Simulation summary

tetragonal CeCo2Ge2 (I4/mmm) (spin polarisation off) was studied in r2SCAN, where its V/N equals 16.0 Å³/atom.
Within r2SCAN, orthorhombic Y2Al3 (Immm) is found to have a modulus of elasticity in shear of 48 GPa and an E-modulus of 118 GPa.
Within r2SCAN+rVV10, trigonal CsCu3O2 (P-3m1) is found to have a formation energy from the elements of -0.81 eV per atom.
the monoclinic YCu2Te3(20-1) surface (C2/m) was studied in r2SCAN+rVV10, where its surface energy equals 0.35 J m⁻².
Within HSE06, Cu2PdTe6 (P21/c) is found to have a calculated energy gap of 0.00 eV.
Sc2Ag2Zn15 (R-3m) was studied in r2SCAN, where its V/N equals 15.2 Å³/atom.
triclinic Sr24YIr7O48 (P-1) was studied in r2SCAN, where its modulus of elasticity in shear equals 46 GPa and its E-modulus equals 119 GPa.
The (211) surface of TiNbTc2 (Fm-3m) was studied in r2SCAN+rVV10, where its surface energy equals 3.36 J m⁻².
Within HSE06, triclinic La3VSi6O18 (P1) is found to have a calculated energy gap of 3.55 eV.
The neutral N vacancy in rhombohedral ThHfN2 (R-3m) was studied in r2SCAN, where its change in net spin moment caused by a single vacancy equals 0.00 μB.
Er4Sb3 (I-43d) was studied in r2SCAN+rVV10, where its modulus of elasticity in shear equals 36 GPa and its E-modulus equals 92 GPa.
Within an optimally tuned hybrid (PBE-based), rock-salt magnesium oxide is found to have a calculated optimally tuned hybrid-functional separation between the lowest direct gap and the fundamental gap of 0.00 eV, a tuned fraction of short-range exact exchange of 34.4 % and a spread Ω of the Wannier function used in the optimal tuning of 0.88 Å².
Al-site Fe in cubic ordered In0.875Al0.125Sb (F-43m) was studied in r2SCAN+rVV10, against HSE06's band edges, where its acceptor energy level EA measured from the top of the valence band equals 0.32 eV and its deepest defect level measured from the nearest band edge equals 0.27 eV.
The neutral O vacancy in monoclinic Li3FeCr2O6 (C2/m) (μ_O at the O-rich limit) was studied in r2SCAN+U, where its E_form equals 5.09 eV.
An interstitial C atom in zinc-blende indium phosphide was studied in the study of a defect (r2SCAN, against HSE06's band edges), where its defect formation energy at mid-gap under the most favorable growth conditions equals 4.84 eV and its interstitial formation energy at mid-gap (elemental reference) equals 4.84 eV.
Within r2SCAN+rVV10, trigonal CrTiBr6 (P-31c) is found to have a calculated density of 4.36 g/cm³, a formation energy with respect to competing phases of 5 meV per atom and a cohesive energy per atom of 3.45 eV per atom.
Ag4In (I4/m) was studied in r2SCAN, where its V/N equals 18.1 Å³/atom.
Within r2SCAN, rhombohedral Dy2Fe17C3 (R-3m) is found to have a formation energy from the elements of -0.06 eV per atom.
cubic ordered Hg0.25Zn0.75S (P-43m) was studied in r2SCAN, where its clamped-ion permittivity ε∞ computed with the r2SCAN functional equals 6.11.
orthorhombic Y5Ir2In4 (Pbam) was studied in r2SCAN, where its formation energy from the elements equals -0.79 eV per atom.
Within r2SCAN, monoclinic PtAu2Sn4 (C2/m) (remark: on (20−1)) is found to have a r2SCAN potential of zero charge E_pzc of -0.35 V and an EDL capacitance computed with the r2SCAN functional of 15.7 μF/cm².
monoclinic SnNbO4 (C2/c) was studied in HSE06, where its calculated energy gap equals 2.41 eV.
Within r2SCAN+rVV10, a neutral Cd vacancy in MgHgCd2Se4 (I-42m) is found to have a change in net spin moment caused by a single vacancy of 0.00 μB.
Within HSE06, laffittite (AgHgAsS3) is found to have a formation energy from the elements of -0.20 eV per atom.
Experiment gives TaON (P21/c) a band gap of 2.4 eV (powder, diffuse reflectance). Within evGW0, β-tantalum oxynitride (P2_1/c) is found to have a calculated energy gap of 3.11 eV.
Within r2SCAN, the XA-type Fe2CoSi(110) surface is found to have an oxygen adsorption energy calculated with the r²SCAN functional of -0.77 eV, a carbon adsorption energy calculated with the r²SCAN functional of 1.68 eV and an E_ads(C) − E_ads(O) (r2SCAN) of 2.451 eV.
rhombohedral platinum sesquisulfide (R-3m) was studied in r2SCAN+rVV10, where its V/N equals 18.0 Å³/atom.
orthorhombic SrMg4Ga2 (Cmmm) was studied in revTPSS, where its net spin moment equals 0.00 μB/atom.
Ta2V3Mn (P63/mmc) was studied in r2SCAN, where its calculated density equals 10.92 g/cm³, its formation energy with respect to competing phases equals 21 meV per atom, its cohesive energy per atom equals 5.70 eV per atom and its DOS(EF) equals 0.41 per eV per atom.
Within r2SCAN, the tetragonal LiPb3(112) surface (I4/mmm) (remark: on (112), O next to Li, H to Pb) is found to have a kinetic barrier to dissociation of surface-bound H2O with the r2SCAN meta-GGA of 1.36 eV, a r2SCAN H2O(g) dissociative chemisorption barrier of 0.69 eV and a transition-state (TS) energy for H2O splitting at the r2SCAN level of 0.693 eV.
Experiment gives UGe2 (Cmmm) a formation enthalpy of -20.9 kcal/mol (298 K). UGe2 (Cmmm) was studied in r2SCAN, where its formation energy from the elements equals -0.40 eV per atom.
the monoclinic ordered Cu2Cd0.875Zn0.125SiS4(100) surface (Cm) was studied in r2SCAN, where its surface energy equals 0.25 J m⁻².